DFT results

crystal; symmetry; system; method; atomic volume [Å³ per atom]; expt.
Ge1 Sn2 Ta3; P3m1; -; r2SCAN meta-GGA; 22.8; -
C15 LaNi2; Fd-3m; +0.5% biaxial strain in the (110) plane; DFT (PBE); 16.8; unstrained LaNi2 (Fd-3m): volume 16.29 Å³/atom (diffraction)